Simulation summary

La4Ag2PbGa (R-3m) was studied in r²SCAN, where its cell volume per atom equals 28.8 Å³/atom.
Within PET-OMAD-S (machine-learned potential), Bi₃SbTe₃ (P2₁/m) is found to have a cell volume per atom of 34.6 Å³/atom.
Mg₆SnSiNF (F4̄3m) was studied in vdW-DF3-opt1, where its cell volume per atom equals 16.4 Å³/atom.
Cu₂ZnO₄ (I4₁/amd) was studied in r²SCAN, where its cell volume per atom equals 10.9 Å³/atom.
As measured, ZrO (Fm-3m) has a volume of 12.33 Å³/atom (diffraction). Within r²SCAN, hexagonal ZrO is found to have a cell volume per atom of 12.9 Å³/atom.
Measurements on unstrained PdGe (Pnma) find a volume of 15.75 Å³/atom (diffraction). Within r²SCAN, MnP-type PdGe (Pnma) (-3.6% biaxial strain in the (001) plane) is found to have a cell volume per atom of 15.7 Å³/atom.
Experiment gives unstrained AgGaS2 (I-42d) a volume of 21.15 Å³/atom (diffraction). Within SOGGA11, chalcopyrite AgGaS2 (I-42d) (+2% uniaxial strain along [100]) is found to have a cell volume per atom of 22.8 Å³/atom.
ordered ZnSn₀.₅Ge₀.₅P₂ (C2) (I4̄ ordering) was studied in HSE, where its cell volume per atom equals 21.4 Å³/atom.